First-principles data

[RPBE] BaMgBiCl in P4/nmm: N(E) within ~0.2 eV of EF = 0.239 states/eV per atom
[LDA+SOC] TaWAs2 in Pmm2, orthorhombic: N(E) within ~0.2 eV of EF = 0.423 states/eV per atom, ⟨vF⟩ = 3.973 10⁵ m/s
[DFT (r2SCAN)] ScAlO3 in Cm, -2.4% uniaxial strain along [100]: maximum first-shell Al–neighbour separation r_max = 2.025 angstrom, mean transverse strain ε_trans = 0.674 %
[PET-MAD-S 1.6 (machine-learned potential)] HfSi2O6 in C222, orthorhombic: V/N = 16.8 A^3/atom
[PBE+D3(BJ)] W3MoS4Se4 in Pm, +1.5% uniaxial strain along [010]: reciprocal of the direction-averaged inverse hole effective mass = 0.751 m₀, E_strain = 2.537 meV/atom, σ_uniaxial (tensile > 0) = 2.957 GPa
[DFT (PBEsol)] dicalcium germanide (Ca2Ge) in P63/mmc, hexagonal, under an applied pressure of 2 GPa: V/N = 24.6 A^3/atom [measured: Ca2Ge (P63mc) at ambient pressure: volume = 31.39 Å³/atom (diffraction)]
[DFT (PBEsol)] PtNi4Zn5 in C2/m, +3% uniaxial strain along [100]: a-axis lattice constant = 7.890 angstrom, b-axis lattice constant = 3.741 angstrom, length of lattice vector c = 8.275 angstrom, mass density = 10.33 g/cc, mean NN distance = 2.483 angstrom, minimum distance from Ni to its nearest neighbors = 2.459 angstrom
[MACE-MPA-0 (machine-learned potential)] YGa2AlP4 in Pm, monoclinic (remark: without LO-TO splitting): top zone-centre optical mode = 409 1/cm
[GW (G0W0@PBE)] B8 magnesium telluride, -1% equibiaxial strain in (10-10): calculated bandgap energy = 1.53 eV [measured: unstrained MgTe (phase not stated): band gap = 3.49 eV]
[DFT (PBE)] GaAlBP3 in P3m1: heat of formation = -0.24 eV/atom
[rev-vdW-DF2] PdTe in R-3m, on the lattice of PtTe: mean NN distance = 2.626 angstrom, average Pd-site bond length (6 nearest neighbors) = 2.666 angstrom
[DFT (PBE)] ZrNiGe in F-43m, cubic, at the lattice parameters of TiNiGe: calculated bandgap energy = 0.86 eV
[DFT (LDA)] BaSrHf2O6 in P4/mmm, tetragonal, under an applied pressure of 12 GPa: V/N = 13.0 A^3/atom
[DFT (PBEsol)] Mg2La in P63/mmc: mass density = 3.902 g/cc, mean NN distance = 3.234 angstrom, a-axis lattice constant = 3.275 angstrom, length of lattice vector c = 17.19 angstrom, average La-site bond length (12 nearest neighbors) = 3.409 angstrom [measured: Mg2La (Fd-3m): density = 3.677 g/cm³]
[DFT (PBEsol)] MnCo7 in P4/mmm, tetragonal: total magnetic moment per atom = 1.34 μB per atom
[DFT (PBE)] Pb2RuNbO6 in P4/mmm, tetragonal, +1% equibiaxial strain in (001): total magnetic moment per atom = 0.11 μB per atom